Computed values

Cu<sub>2</sub>NiSiO<sub>4</sub> (P2/m, #10) (+0.8% uniaxial strain along [001]) was studied in HSE06, where its calculated band gap equals 2.9 eV.
Within HISS, MnCo<sub>4</sub>Ga<sub>3</sub> (R-3m, #166) is found to have a calculated band gap of 0.0 eV.
Within r2SCAN, B3 beryllium selenide (-1.6% biaxial strain in the (110) plane) is found to have a calculated band gap of 2.9 eV. When unstrained BeSe (F-43m) is measured, the band gap is 4.2 eV.
Within r2SCAN, niobium hemicarbide (P-3m1, #164) (+2.4% biaxial strain in the (10-10) plane) is found to have a calculated band gap of 0.0 eV. Experiment gives unstrained NbC0.5 (alloy, orthorhombic) a band gap of 0 eV (a metal, no gap).
Within r2SCAN+rVV10, discandium trisulfide (R-3c, #167) is found to have a calculated band gap of 1.9 eV. As measured, Sc2S3 (Fddd) has a band gap of 2.78 eV.
Within LDA, PtCd<sub>2</sub> (Cmcm, #63) (on the lattice of PtAg2) is found to have a calculated band gap of 0.0 eV.
hafnium diphosphide (P6/mmm, #191) was studied in rev-vdW-DF2, where its calculated band gap equals 0.0 eV.
Within HSE06, MgBe2P2 (P-3m1) is found to have a calculated band gap of 1.3 eV.
Within r2SCAN+SOC, Cu<sub>3</sub>ZnGa<sub>2</sub> (P4/mmm, #123) is found to have a calculated band gap of 0.0 eV.
Within mBJ, CuHg<sub>2</sub>AlS<sub>4</sub> (I-42m, #121) is found to have a calculated band gap of 0.8 eV.
Ba2YSbO6 (Fm-3m) (on the lattice of Ba2ScSbO6) was studied in GW (G₀W₀@r2SCAN), where its calculated band gap equals 6.5 eV.
K<sub>2</sub>NaSb (F-43m, #216) was studied in HSEsol, where its calculated band gap equals 1.2 eV.
stannic sulfide (R-3m, #166) (+3% uniaxial strain along [1-100]) was studied in HSE06+D3(BJ), where its calculated band gap equals 1.9 eV. In experiments on unstrained SnS2 (P-3m1), the optical gap is 2.29 eV (300 K, piezoreflectance).
Within HISS, Mg<sub>4</sub>NiRh (Cmmm, #65) (-3% biaxial strain in the (010) plane, other dimensions held) is found to have a calculated band gap of 0.0 eV.
V<sub>2</sub>Mn (I4/mmm, #139) was studied in mBEEF, where its calculated band gap equals 0.0 eV.
Ba<sub>2</sub>Rh (Fm-3m, #225) was studied in optPBE-vdW, where its calculated band gap equals 0.0 eV.
In<sub>4</sub>SeS<sub>3</sub> (Cm, #8) was studied in r2SCAN+D3(BJ), where its calculated band gap equals 1.1 eV.
Within ωB97X, MgZnSe<sub>2</sub> (R-3m, #166) (-2.4% biaxial strain in the (10-10) plane) is found to have a calculated band gap of 5.5 eV.
Within LDA, Na<sub>3</sub>AlGa<sub>2</sub>O<sub>6</sub> (C2/m, #12) is found to have a calculated band gap of 3.6 eV.
molybdenum(IV) telluride (P-6m2, #187) (+3% biaxial strain in the (0001) plane, other dimensions held) was studied in HSE06, where its calculated band gap equals 1.1 eV. Measurements on unstrained MoTe2 (phase not stated) find a band gap of 1.0 eV (approximate).
Within HSE12s, LaTiC (Pmmn, #59) is found to have a calculated band gap of 0.0 eV.
CaSnSSe (Pmm2, #25) was studied in PBEsol, where its calculated band gap equals 0.0 eV.
Within r2SCANh, wurtzite lithium chloride is found to have a calculated band gap of 7.4 eV. Experiment gives LiCl (phase not stated) a band gap of 9.4 eV (minimum gap).
copper aluminium ditelluride (R3m, #160) was studied in HSE06 (remark: doubtful), where its calculated band gap equals 0.3 eV. Experimentally, CuAlTe2 (chalcopyrite, I-42d) has a band gap of 2.06 eV (300 K).
Within HSE06, HfTa<sub>2</sub>W<sub>3</sub> (Amm2, #38) (on the lattice of TiTa2W3) is found to have a calculated band gap of 0.0 eV.
scandium orthoniobate (Cmc2<sub>1</sub>, #36) (+0.8% biaxial strain in the (001) plane) was studied in HSEsol, where its calculated band gap equals 4.4 eV. As measured, unstrained ScNbO4 (monoclinic wolframite-type, P2/c) has a band gap of 4.8 eV (powder, UV-vis diffuse reflectance).
Zn<sub>2</sub>SnSiO<sub>6</sub> (R3, #146) (+1.2% biaxial strain in the (11-20) plane) was studied in r2SCAN+rVV10, where its calculated band gap equals 2.7 eV.
Within PBEsol, Nb<sub>11</sub>Ni (Immm, #71) is found to have a calculated band gap of 0.0 eV.
Ta<sub>2</sub>WVC<sub>2</sub> (Pm, #6) was studied in HISS, where its calculated band gap equals 0.0 eV.
Within SCAN0, half-Heusler LiMgAs is found to have a calculated band gap of 2.9 eV.
α-PbO2-type germanium(IV) oxide was studied in revM06, where its calculated band gap equals 6.4 eV. When GeO2 (rutile, P42/mnm) is measured, the band gap is 4.68 eV.
Within HSE12s, SbTe2 (C2/m) is found to have a calculated band gap of 0.0 eV.